{"formula": "Bi1 P6", "sg": "C2/m", "xc": "PBEsol", "lattice constant a [Å]": 10.72, "lattice constant b [Å]": 3.486, "lattice constant c [Å]": 8.476, "density [g/cm³]": 5.096, "mean distance to the nearest neighbour [Å]": 2.361, "β of the conventional cell [°]": 125.7}
{"formula": "Bi1 Sb1 Te3", "sg": "R3m", "xc": "PBE+D3(BJ)", "elastic constant C44 [GPa]": 37.07}
{"formula": "Cu1 S3 Ta1", "sg": "Amm2", "xc": "PBEsol", "density of states within about 0.2 eV of the Fermi level [states/eV per atom]": 0.411}
{"formula": "fcc wolfram", "xc": "AM05", "volume [Å³/atom]": 15.9, "lab value": "W (Im-3m): volume = 15.85 Å³/atom (298 K, diffraction)"}